formula	space group	system	method	remark	result	lab value
NaLiH4N2	Fdd2	-	PET-OMAD-S (machine-learned potential)	-	shear modulus (Hill average) 15.09 GPa; Young's modulus (Hill average) 36.66 GPa; highest zone-centre vibration of the computed cell 3373 cm⁻¹; Poisson's ratio (Hill average) 0.214; longitudinal speed of sound in a polycrystal 5.431 km/s; transverse speed of sound in a polycrystal 3.274 km/s	-
LiCuO2	C2/m	(100) surface, 12.5 Å film	HSEsol	-	calculated smallest direct gap 2.461 eV	-
GaAl3O6	R3	neutral O vacancy (site 1 of 2), 40-atom cell, from the pure elements	DFT-PBEsol	-	formation energy 5.6 eV	-
BaCdAsF(100) slab	P4/nmm	4.4 Å thick film	DFT-r2SCAN	doubtful	distance between the film's outermost nuclei 2.312 Å	-
B1 PbSe(110) slab	-	4.3 Å thick film	DFT-PBEsol	-	mean distance to the nearest neighbour 2.816 Å; distance between the film's outermost nuclei 1.958 Å; shortest distance between two atoms 2.816 Å	-
alpha-PbO2-type SnO2(001) slab	-	5.3 Å thick film	DFT-PBEsol	-	calculated smallest direct gap 1.020 eV	SnO2 (Pbcn): band gap 3.74 eV (film, optical transmission)
BiInTe3	C2/m	nanosheet, 1-layer slab	PBE+D3(BJ)	-	mean distance to the nearest neighbour 2.986 Å; height between the outermost atoms 7.405 Å; lattice constant a 4.296 Å; lattice constant b 7.425 Å	-
FeB-type HfSi	Pnma	neutral silicon on the hafnium site (SiHf), silicon-rich, 32 atoms/cell	PET-OMAD-S (machine-learned potential)	-	formation energy 1.8 eV	-
ZnSiO3(100) slab	C2/m	19.9 Å thick film	DFT-PBE	-	electron affinity 5.0 eV	-
MoSTe	R3m	nanosheet, 3-layer stack	SevenNet-l3i5+D3(BJ) (machine-learned potential)	-	cleavage energy 0.6 J/m²	-
zinc-blende GaN(110) slab	F-43m	11.3 Å thick film	DFT-PBEsol	-	ionization energy 5.8 eV	GaN (P63mc): ionisation energy 7.5 eV (p-type; sum of electron affinity and band gap)
Au4Ag	Immm	-	PBE+D3(BJ)	doubtful: it includes the strain energy of another functional's geometry	formation energy 0.0 eV per atom	-
Cd2FeCoBr8	-	nanosheet	DFT (LDA)	-	ionization energy 5.8 eV	-
MgLaAuAl(110) slab	F-43m	10.2 Å thick film	optB88-vdW	-	work function 3.7 eV	-
LiAg2(0001) slab	P-3m1	13.7 Å thick film	DFT-PBE	-	density of states within about 0.2 eV of the Fermi level 0.298 states/eV per atom	-
W3MoTe8	Pmm2	neutral tungsten vacancy defect (VW) (site 1 of 3), relative to the pure elements, supercell of 24 atoms	vdW-DF-C09	doubtful: it includes the strain energy of another functional's geometry	formation energy 2.4 eV	-
PdAs2	C2/c	-	DFT (LDA)	-	volume 19 Å³ per atom	PdAs2 (Pa-3): volume 17.81 Å³/atom (diffraction)
SiC2N4	Pn-3m	boron-on-carbon substitution (BC), 1-in-8 replacement	RPBE	-	calculated widest gap near the Fermi level 3.680 eV; calculated gap between filled and empty levels 0.000 eV	-
1T-SnSSe	-	nanosheet, 2-layer stack	PBE+D3(BJ)	-	mean distance to the nearest neighbour 2.642 Å; height between the outermost atoms 9.001 Å; mean spacing of the layers 5.921 Å	-
InGaAsSb(11-20) slab	R3m	6.6 Å thick film	PBEsol+D3	-	ionization energy 4.7 eV	-
BiSb3Se2Te4	-	titanium-on-antimony substitution (TiSb) (site 2 of 3) in a sheet, 1-in-6 replacement	DFT-PBEsol	-	lattice constant a 4.195 Å; lattice constant b 7.243 Å; height between the outermost atoms 7.031 Å; mean distance from the doped site to its 6 nearest neighbours 2.721 Å; change in area per atom 0.186 %	-
HfSeTe	P3m1	nanosheet, 1-layer slab	vdW-DF-cx	-	work function 4.9 eV	-
Ag2Ni3Sn2(010) slab	Cm	6.0 Å thick film	DFT-r2SCAN	-	mean distance to the nearest neighbour 2.508 Å; distance between the film's outermost nuclei 4.243 Å; shortest distance between two atoms 2.405 Å	-
ThGe2(001) slab	Cmcm	4.0 Å thick film	PET-MAD-S 1.6 (machine-learned potential)	-	surface energy 1.0 J/m²	-
Al8P3As5	R3m	neutral aluminum vacancy defect (VAl) (site 3 of 8), simulation box of 48 atoms	DFT-PBEsol	-	mean outward shift of the defect site's first shell of neighbours -0.056 Å; largest shift of a host atom 0.123 Å	-
KRbCrF6	F-43m	-	MACE-MPA-0 (machine-learned potential)	-	shear modulus (Hill average) 11.70 GPa; Young's modulus (Hill average) 28.90 GPa; highest zone-centre vibration of the computed cell 538.2 cm⁻¹; energy of mixing from Rb2CrF6 and K2CrF6 in the Fm-3m structure 3.162 meV/atom; Poisson's ratio (Hill average) 0.235; longitudinal speed of sound in a polycrystal 3.442 km/s	-
Cr2Cl3Br3	-	nanosheet	DFT-r2SCAN	-	magnetic moment 0.8 μB per atom	-
Sn2SeS3	-	sheet	DFT-PBE	-	electron affinity 5.3 eV	-
ZrTa2Si9C12	P31m	-	SevenNet-l3i5 (machine-learned potential)	-	formation energy -0.1 eV per atom	-
RuNiSi2(110) slab	P4/mmm	6.2 Å thick film	DFT-PBEsol	-	surface energy 1.3 J/m²	-
Mg2MnB6	C2/m	(001) surface, 6.2 Å film	DFT-PBE	-	surface energy 1.8 J/m²	-
C54 TiSi2(001) slab	Fddd	17.0 Å thick film	DFT-PBEsol	-	density of states within about 0.2 eV of the Fermi level 0.501 states/eV per atom	-